[DFT-PBE] CuO in P4_2/mmc, #131, (101) facet, 5.1 Å thick layer: mean distance to the nearest neighbour = 1.860 Å, distance between the film's outermost nuclei = 3.586 Å, shortest distance between two atoms = 1.835 Å
[PBE+D3(BJ)] rhombohedral SbI3 in R-3: volume = 40.4 Å³/atom; vs experiment: volume 42.20 Å³/atom (diffraction)
[DFT-PBEsol] cubic Mg2Sn, (111) facet, 15.7 Å thick layer: electron affinity = 3.22 eV
[DFT-PBEsol] HfNbTi2O8 in P1, #1, neutral niobium-on-titanium antisite (site 1 of 2), supercell of 36 atoms: mean outward shift of the defect site's first shell of neighbours = 0.068 Å, largest shift of a host atom = 0.362 Å
[DFT-PBE] Al2PAs in R3m, #160, (11-20) facet, 4.0 Å thick layer: surface energy = 0.62 J/m2
[DFT-PBE] Ga3AlN3As in P3m1, #156, neutral nitrogen-site vacancy (site 3 of 3), 32-atom host supercell, chemical potentials taken from the elemental phases: formation energy = 1.10 eV
[PBE+D3(BJ)] WMoTe4 in P21/m, Sb substituting for Te (site 1 of 4), 6.25% Sb: lattice constant a = 6.332 Å, lattice constant b = 3.474 Å, lattice constant c = 13.18 Å, mean distance from the doped site to its 3 nearest neighbours = 2.811 Å, change in volume per atom = -0.620 %
[PBE0] ZrCoBi in F-43m, #216: theoretical widest gap near the Fermi level = 1.916 eV, theoretical gap between filled and empty levels = 1.916 eV
[PBE+D3(BJ)] Zn2PI in R3m, #160, sheet, 2 monolayers (remark: doubtful): ionization energy = 4.44 eV
[DFT-PBEsol] BaAl4 in I4/mmm, #139: lattice constant a = 4.519 Å, lattice constant c = 11.22 Å; vs experiment: a = 4.57, c = 11.25 Å (Al4Ba type)
[PBE0@PBE] GeSiO4 in Cmmm, #65, (100) facet, 6.1 Å thick layer: electron affinity = 3.92 eV
[DFT-PBEsol] LiNiAl2 in Fm-3m: density of states within about 0.2 eV of the Fermi level = 0.251 states/eV per atom, mean Fermi velocity = 9.316 10⁵ m/s
[DFT-PBEsol] TiAuAg2 in P4/mmm, #123, (110) facet, 7.1 Å thick layer: net magnetic moment = 0.30 μB/atom
[r2SCAN+rVV10] CoC2N2S2 in C2/m, sheet, 1 layer: net magnetic moment = 0.14 μB/atom
[DFT-PBE] CaCu5-type LaNi5 in P6/mmm: density of states within about 0.4 eV of the Fermi level = 1.114 states/eV per atom, spin polarisation near the Fermi level = -18.85 %, largest spin moment on one atom = 0.219 μB
[DFT-PBE] Mg2TeS in P-4m2, #115, neutral magnesium self-interstitial, supercell of 32 atoms: theoretical widest gap near the Fermi level = 0.930 eV, theoretical gap between filled and empty levels = 0.358 eV
[DFT-PBE] TiNb2CN2 in P-3m1, #164, manganese dopant on a titanium site, on 1 of 4 sublattice sites: lattice constant a = 3.111 Å, lattice constant c = 7.609 Å, mean distance from the doped site to its 6 nearest neighbours = 2.195 Å, change in volume per atom = 0.441 %
[rSCAN] In3AlAs4 in Pmm2, #25, neutral aluminum-on-indium antisite (site 1 of 2), 32-atom host supercell, chemical potentials taken from the elemental phases (remark: doubtful: it includes the strain energy of another functional's geometry): formation energy = -0.31 eV
[DFT-PBEsol] Fe2TeO6 in P4_2/mnm, #136, phosphorus dopant on an oxygen site (site 2 of 2), dopant: P, 8.33%: lattice constant a = 4.652 Å, lattice constant c = 9.177 Å, mean distance from the doped site to its 3 nearest neighbours = 2.169 Å, change in volume per atom = 12.02 %
[DFT-HSE06] BiSbSe3 in R3m, #160, sheet, 3 monolayers (remark: doubtful): electron affinity = 4.93 eV
[PBE+D3(BJ)] Si2CGe in R3m, #160, (11-20) facet, 5.1 Å thick layer: work function = 4.82 eV
[DFT (LDA)] CdZn4S5 in R3m, #160, (11-20) facet, 5.8 Å thick layer: electron affinity = 3.73 eV
[DFT (LDA)] Li4Fe4S4Te3Se in P3m1, #156: formation energy = -0.49 eV/atom
[optB88-vdW] Ti2CO2 in I-4m2, #119, sheet, 2 monolayers: hole mass (harmonic mean over directions) = 3.679 m_e
[DFT-PBEsol] SbRhS4, bismuth dopant on a sulfur site (next to 3 Rh) in a sheet, dopant: Bi, 12.5% (remark: doubtful): work function = 5.27 eV
[DFT-PBEsol] Fe3Ge, (111) film, thickness t ≈ 8 Å: density of states within about 0.2 eV of the Fermi level = 0.688 states/eV per atom, spin polarisation near the Fermi level = -48.89 %, largest spin moment on one atom = 2.262 μB
[DFT-PBE] ZrN in P6_3/mmc, #194: density of states within about 0.2 eV of the Fermi level = 0.263 states/eV per atom
[PET-OMAD-S+D3(BJ) (machine-learned potential)] CdMgCl4 in C2/m, #12, sheet, 1-layer slab: cleavage energy = 0.28 J/m2
[DFT (LDA)] RhSn in P2_13, #198, (001) facet, 7.6 Å thick layer: mean distance to the nearest neighbour = 2.611 Å, distance between the film's outermost nuclei = 6.017 Å, shortest distance between two atoms = 2.583 Å
[DFT-r2SCAN] Al in Fm-3m, Ag substituting for Al, 1 in 27: density of states within about 0.4 eV of the Fermi level = 0.327 states/eV per atom
[rev-vdW-DF2+U] TiIrO4 in Cmmm, (100) surface, 6.4 Å film: density of states within about 0.2 eV of the Fermi level = 0.514 states/eV per atom
[DFT-PBEsol] InScN2 in Cm, #8, (010) facet, 8.9 Å thick layer: theoretical band gap = 1.27 eV